First-principles data

tetragonal Pb3Sn2SeTe4 [I4/mmm, No. 139] was studied in r2SCAN+rVV10, where its computed band gap equals 0.2 eV. Within hybrid DFT (HSE06), tetragonal Sc5Cu4Al [P4/mmm, No. 123] is found to have a computed band gap of 0.0 eV. Within hybrid DFT (HSE06), Y3Sn7 [Cmmm] is found to have a computed band gap of 0.0 eV. SrCuInS3 [P21/m] was studied in TASK, where its computed band gap equals 1.5 eV. a (100)-oriented tetragonal Ni3Fe surface [P4/nmm, No. 129] (3.7 Å film) was studied in r2SCAN+rVV10, where its computed band gap equals 0.0 eV. Within hybrid DFT (HSE06), the (100) surface of Sn2MnTe4 [C2/m] (13.5 Å film) is found to have a computed band gap of 0.0 eV. A sheet of monoclinic ordered Hf0.5Zr0.5SSe [C2/m, No. 12] (1 layer) was studied in optB88-vdW, where its computed band gap equals 0.8 eV. Ga2Al2Te3Se3 [P1] was studied in GW (G0W0@HSE06), where its computed band gap equals 1.7 eV. Within hybrid DFT (HSE06), a (100)-oriented monoclinic Ba2Sr6Ca surface [C2/m, No. 12] (6.2 Å film) is found to have a computed band gap of 0.0 eV. monoclinic Al2B4AsP3Sb2 [Cm, No. 8] was studied in hybrid DFT (HSE06), where its computed band gap equals 1.1 eV. Within EV93, a (100)-oriented monoclinic vanadium sesquioxide surface [C2/m, No. 12] (19.9 Å film) is found to have a computed band gap of 0.0 eV. When bulk V2O3 (monoclinic, antiferromagnetic insulator, C2/c) is measured, the band gap is 0.75 eV (single crystal, optical conductivity). The (100) surface of HfFe4Ge6 [I-42m] (9.1 Å film) was studied in DFT (r2SCAN) (remark: doubtful), where its computed band gap equals 0.0 eV.